Simulation summary

Crystal  Symmetry  System  Theory  Remark  Result  expt.
Ca<sub>3</sub>BaTe<sub>4</sub>  Cmmm, #65  -  BLYP  -  formation energy -1.86 eV/atom  -
Sn<sub>2</sub>In<sub>5</sub>  C2/m, #12  -  DFT-PBEsol  -  volume 25.6 Å³/atom  -
LuMg<sub>2</sub>SbO<sub>6</sub>  R3, #146  -  DFT-PBEsol  -  static dielectric constant 11.7  -
Ca2Sc2O5  P4/mmm  -  SevenNet-0 (machine-learned potential)  -  elastic constant C11 154.2 GPa; elastic constant C12 182.9 GPa; elastic constant C13 63.94 GPa; elastic constant C33 156.8 GPa; elastic constant C44 36.68 GPa  -
Cr<sub>2</sub>P  Fm-3m, #225  -  DFT-r2SCAN  -  net magnetic moment 2.06 μB/atom  -
B20 CoGe  P213  -0.75% biaxial strain in the (111) plane  optPBE-vdW  -  volume 12.5 Å³/atom  -
Ga<sub>3</sub>InPNAs<sub>2</sub>  Pmm2, #25  -  DFT-r2SCAN  -  formation energy -0.26 eV/atom  -
SnSe<sub>3</sub>  P4/nmm, #129  -  MS2  -  volume 25.6 Å³/atom  -
Na4KI5  R-3m  -  SevenNet-0 (machine-learned potential)  -  bulk modulus 15 GPa  -
Ga2Se3  P61  on the lattice of Ga2S3  GW (G0W0@r²SCAN)  -  theoretical band gap 2.31 eV  unstrained Ga2Se3 (phase not stated): band gap 2.0 eV
HfZr2PtSe8  C2/m  -  PET-OMat-S+D3(BJ) (machine-learned potential)  -  highest zone-centre vibration of the computed cell 251.4 cm⁻¹; energy relative to the P2/m order 28.69 meV/atom  -
GaHfB<sub>4</sub>  Immm, #71  -  MACE-MPA-0 (machine-learned potential)  -  volume 9.8 Å³/atom  -
SnTaMoS6  P3m1  at 3 GPa  r²SCAN+rVV10  -  theoretical band gap 0.00 eV  -
CdZnTe<sub>2</sub>  P-4m2, #115  -3% [110] uniaxial strain  DFT (LDA)  -  mean electron effective mass 0.06 m_e  -
FeCN<sub>2</sub>  Cmcm, #63  -  SevenNet-l3i5 (machine-learned potential)  doubtful  volume 10.5 Å³/atom  FeCN2 (P63/mmc): volume 10.87 Å³/atom (293 K, diffraction)
Hf<sub>2</sub>K<sub>2</sub>O<sub>5</sub>  C2/m, #12  -  DFT-PBEsol  -  mean electron effective mass 0.50 m_e  -
Hg<sub>2</sub>SSe  R3m, #160  R3m chemical order, 12% hetero-pairs  DFT-HSE06  doubtful: it includes the strain energy of another functional's geometry  energy relative to the R3m order with 25% unlike pairs -0.250 meV/atom  -
Al<sub>4</sub>Cu<sub>3</sub>La<sub>2</sub>Mg  P-4m2, #115  -3.6% (100) biaxial strain  DFT-PBEsol  -  density of states within about 0.2 eV of the Fermi level 0.634 states/eV per atom; energy relative to the unstrained cell 21.05 meV/atom; mean in-plane stress, positive in tension -5.613 GPa  -
K2RuCl6  P-3m1  -  rSCAN  -  net magnetic moment 0.22 μB/atom  -
AuNi<sub>2</sub>Zr<sub>5</sub>  P-4m2, #115  -  SevenNet-0 (machine-learned potential)  -  bulk modulus 111 GPa  -
Cr<sub>2</sub>B  I4/mcm, #140  -  r²SCAN+rVV10  -  density of states within about 0.2 eV of the Fermi level 0.741 states/eV per atom  -
Fe14CoCd  Cmmm  -1.2% biaxial strain in the (001) plane  DFT-PBEsol  -  volume 11.3 Å³/atom  -
CoZrSi  Pnma, #62  +1.5% (100) biaxial strain  DFT-PBEsol  -  volume 14.7 Å³/atom  -
La2Co2PbGe3Si2  Ima2  -  DFT (LDA)  doubtful: it includes the strain energy of another functional's geometry  formation energy -0.52 eV/atom  -